CuSe₂S₇ (C2, No. 5), no spin by DFT (PBE) => density 2.08 g/cm^3, cohesive energy Ec 2.99 eV per atom
antifluorite Mg₂Pb by r2SCAN meta-GGA => average volume per atom 26.5 Å^3/atom; vs experiment: volume = 26.62 Å³/atom (diffraction)
BaCdZn (Pnma, No. 62) by r2SCAN meta-GGA => average volume per atom 28.8 Å^3/atom
BaSrSn (Pnma, No. 62) by DFT (PBE) => ΔEf -0.65 eV per atom